{"formula": "orthorhombic Cd3PbSSe3", "sg": "Pmm2", "case": "tin-on-lead substitution, 1 of 4 replaced", "xc": "HSE", "theoretical width of the largest electronic gap close to EF [eV]": 1.339, "theoretical HOMO-LUMO gap [eV]": 1.339}
{"formula": "triclinic Al2ZnSe3Te", "sg": "P1", "case": "copper-on-zinc substitution, 1 of 5 replaced", "xc": "HSE", "theoretical width of the largest electronic gap close to EF [eV]": 2.041, "theoretical HOMO-LUMO gap [eV]": 0.653, "total spin moment per cell [Bohr magnetons]": 1, "largest on-site spin moment [Bohr magnetons]": 0.276}
{"formula": "monoclinic Ga4As3Sb", "sg": "Cm", "case": "bismuth-on-antimony substitution (site 2 of 2), 1 of 6 replaced", "xc": "r2SCANh+SOC", "theoretical width of the largest electronic gap close to EF [eV]": 0.319, "theoretical HOMO-LUMO gap [eV]": 0.319, "expt.": "GaAs0.75Sb0.25 (alloy, F-43m): band gap 1.08 eV (film, 300 K, photoemission)"}
{"formula": "dolerophanite (Cu2SO5)", "case": "bismuth-on-copper substitution (4-fold site), 12.5% Bi-doped", "xc": "HISS", "remark": "doubtful", "theoretical width of the largest electronic gap close to EF [eV]": 2.202}
{"formula": "Al5AsSb4", "sg": "I-4", "case": "neutral Al-on-Sb antisite, 40-atom cell", "xc": "GGA-PBEsol", "theoretical width of the largest electronic gap close to EF [eV]": 0.811, "theoretical HOMO-LUMO gap [eV]": 0.000}
{"formula": "monoclinic CsH4MnO2F4", "sg": "C2/c", "case": "neutral vacant fluorine site (site 2 of 2), calculated in a cell of 24 atoms", "xc": "r²SCAN", "theoretical width of the largest electronic gap close to EF [eV]": 1.569, "theoretical HOMO-LUMO gap [eV]": 0.260}
{"formula": "davemaoite (CaSiO3)", "sg": "Pm-3m", "case": "strontium-on-calcium substitution, 25% Sr-doped", "xc": "DD-RSH-CAM", "theoretical width of the largest electronic gap close to EF [eV]": 7.352, "theoretical HOMO-LUMO gap [eV]": 7.352}
{"formula": "Na2MnSnBr6", "sg": "R3", "case": "neutral Na-on-Sn antisite, 40-atom cell", "xc": "HSE", "theoretical width of the largest electronic gap close to EF [eV]": 2.936, "theoretical HOMO-LUMO gap [eV]": 0.000, "total spin moment per cell [Bohr magnetons]": 19, "largest on-site spin moment [Bohr magnetons]": 4.623}
{"formula": "rhombohedral InYSe2", "sg": "R3m", "xc": "DD-r2SCANH", "theoretical width of the largest electronic gap close to EF [eV]": 1.389, "theoretical HOMO-LUMO gap [eV]": 1.389}
{"formula": "Zn3GeTe2F6", "sg": "C2", "case": "neutral O interstitial, 36-atom cell", "xc": "r²SCAN", "theoretical width of the largest electronic gap close to EF [eV]": 2.226, "theoretical HOMO-LUMO gap [eV]": 2.226}
{"formula": "Cd3HgS3Se", "sg": "Amm2", "case": "neutral Cd-on-Hg antisite, 32-atom cell", "xc": "evGW0@r2SCAN", "theoretical width of the largest electronic gap close to EF [eV]": 1.245, "theoretical HOMO-LUMO gap [eV]": 1.245}
{"formula": "zinc-blende ZnSe", "sg": "F-43m", "case": "phosphorus-on-zinc substitution, 1 of 16 replaced", "xc": "HSE", "theoretical width of the largest electronic gap close to EF [eV]": 1.716, "theoretical HOMO-LUMO gap [eV]": 0.000, "total spin moment per cell [Bohr magnetons]": 1, "largest on-site spin moment [Bohr magnetons]": 0.289, "expt.": "undoped ZnSe (F-43m): band gap 2.8 eV (0 K)"}
{"formula": "orthorhombic ZnBa2S3", "sg": "Pnma", "xc": "GAM", "theoretical width of the largest electronic gap close to EF [eV]": 2.315, "theoretical HOMO-LUMO gap [eV]": 2.315, "expt.": "band gap 3.18 eV (powder, optical absorption spectrum)"}
{"formula": "B2O3-I", "case": "neutral fluorine interstitial defect, calculated in a cell of 45 atoms", "xc": "HSE06@PBE", "theoretical width of the largest electronic gap close to EF [eV]": 5.582, "theoretical HOMO-LUMO gap [eV]": 2.448, "total spin moment per cell [Bohr magnetons]": 1, "largest on-site spin moment [Bohr magnetons]": 0.325, "expt.": "undoped B2O3 (α, hexagonal, P3121): band gap 9.0 eV"}
{"formula": "α-Mg2C3", "xc": "HSE", "theoretical width of the largest electronic gap close to EF [eV]": 2.456, "theoretical HOMO-LUMO gap [eV]": 2.456}
{"formula": "monoclinic Cd6MgTe7", "sg": "Cm", "xc": "DD-r2SCANH", "theoretical width of the largest electronic gap close to EF [eV]": 1.938, "theoretical HOMO-LUMO gap [eV]": 1.938}
{"formula": "α-HgS", "case": "germanium-on-sulfur substitution, 1 of 12 replaced", "xc": "rVV10", "remark": "doubtful", "theoretical width of the largest electronic gap close to EF [eV]": 0.358, "expt.": "undoped HgS (α (cinnabar), P3121): band gap 2.03 eV (298 K, direct)"}
{"formula": "trigonal ZrSSe", "sg": "P3m1", "xc": "r2SCAN+D3(BJ)", "theoretical width of the largest electronic gap close to EF [eV]": 0.581, "theoretical HOMO-LUMO gap [eV]": 0.581, "expt.": "ZrSSe (P-3m1): band gap 1.46 eV (single crystal, n-type, approximate)"}
{"formula": "monoclinic Sn3GeSSe7", "sg": "Cm", "case": "tellurium-on-selenium substitution (site 6 of 7), 1 of 21 replaced", "xc": "r2SCAN+D3(BJ)", "theoretical width of the largest electronic gap close to EF [eV]": 0.478, "theoretical HOMO-LUMO gap [eV]": 0.478}
{"formula": "orthorhombic VInO4", "sg": "Pnc2", "case": "neutral indium-on-vanadium antisite defect, calculated in a cell of 24 atoms", "xc": "MN15-L", "theoretical width of the largest electronic gap close to EF [eV]": 2.491, "theoretical HOMO-LUMO gap [eV]": 0.000}
{"formula": "triclinic GaInB2As4", "sg": "P1", "xc": "HSE", "theoretical width of the largest electronic gap close to EF [eV]": 0.817, "theoretical HOMO-LUMO gap [eV]": 0.817}
{"formula": "AgAlO2", "sg": "P63/mmc", "case": "V substituting for Al, 1 in 8", "xc": "r2SCAN+rVV10", "theoretical width of the largest electronic gap close to EF [eV]": 1.183, "theoretical HOMO-LUMO gap [eV]": 0.309, "expt.": "undoped AgAlO2 (β, cristobalite type): band gap 2.95 eV"}
{"formula": "InAlS2", "sg": "Pnma", "case": "neutral S vacancy (3-fold site), 32-atom cell", "xc": "HSE", "theoretical width of the largest electronic gap close to EF [eV]": 0.886, "theoretical HOMO-LUMO gap [eV]": 0.886}
{"formula": "monoclinic SnHgAg2S3Te", "sg": "Cm", "case": "neutral vacant tellurium site, calculated in a cell of 32 atoms", "xc": "r²SCAN", "theoretical width of the largest electronic gap close to EF [eV]": 0.244, "theoretical HOMO-LUMO gap [eV]": 0.244}
{"formula": "triclinic ZrBr2I2", "sg": "P-1", "case": "tantalum-on-zirconium substitution, 1 of 6 replaced", "xc": "HSE06+D3(BJ)", "remark": "doubtful", "theoretical width of the largest electronic gap close to EF [eV]": 1.478}
{"formula": "wurtz-stannite CdAg2SiS4", "case": "gallium-on-cadmium substitution, 1 of 4 replaced", "xc": "DSH", "theoretical width of the largest electronic gap close to EF [eV]": 1.263, "theoretical HOMO-LUMO gap [eV]": 0.726, "total spin moment per cell [Bohr magnetons]": 1, "largest on-site spin moment [Bohr magnetons]": 0.253, "expt.": "undoped CdAg2SiS4 (Pmn21): band gap 2.56 eV (powder, diffuse reflectance)"}
{"formula": "cubic CoLiC4O4", "sg": "P-43m", "case": "rhodium-on-cobalt substitution, 1 of 4 replaced", "xc": "GGA-PBEsol", "theoretical width of the largest electronic gap close to EF [eV]": 3.717, "theoretical HOMO-LUMO gap [eV]": 3.717}
{"formula": "monoclinic GaIn3Sc2N6", "sg": "Cm", "case": "phosphorus-on-nitrogen substitution (site 6 of 6), 1 of 24 replaced", "xc": "DFT-LDA", "theoretical width of the largest electronic gap close to EF [eV]": 0.678, "theoretical HOMO-LUMO gap [eV]": 0.678}
{"formula": "orthorhombic CdAuRbS2", "sg": "Pcca", "case": "neutral vacant sulfur site, calculated in a cell of 40 atoms", "xc": "HSE", "theoretical width of the largest electronic gap close to EF [eV]": 2.689, "theoretical HOMO-LUMO gap [eV]": 2.689, "expt.": "undoped CdAuRbS2 (orthorhombic): band gap 2.81 eV"}
{"formula": "monoclinic Cd3Mg2Te5", "sg": "Cm", "case": "vanadium-on-cadmium substitution (site 1 of 2), 1 of 9 replaced", "xc": "MGGAC", "theoretical width of the largest electronic gap close to EF [eV]": 1.462, "theoretical HOMO-LUMO gap [eV]": 1.462, "expt.": "Cd0.6Mg0.4Te (alloy, F-43m): band gap 2.35 eV (film, 5 K)"}
{"formula": "monoclinic ZrHfSSe3", "sg": "P2/m", "case": "chlorine-on-selenium substitution (site 2 of 3), 1 of 12 replaced", "xc": "DFT-LDA", "theoretical width of the largest electronic gap close to EF [eV]": 0.317, "theoretical HOMO-LUMO gap [eV]": 0.000}
{"formula": "monoclinic KB3H8", "sg": "P2_1/m", "case": "aluminum-on-boron substitution (4-fold site), 1 of 12 replaced", "xc": "HSE", "theoretical width of the largest electronic gap close to EF [eV]": 7.034, "theoretical HOMO-LUMO gap [eV]": 7.034}